Calculated properties

compound & space group & functional & remark & ΔH$_{f}$ [eV per atom] & expt. \\
\hline
RuGa$_{2}$ & I4/mmm, #139 & GAM & - & -0.66 & RuGa2 (Fddd): formation enthalpy -123 kJ/mol (give or take 0.017, by direct synthesis calorimetry) \\
MgLaCu$_{2}$Ge$_{2}$ & P$\bar{3}$m1, #164 & HSE & doubtful: it includes the strain energy of another functional's geometry & -0.54 & - \\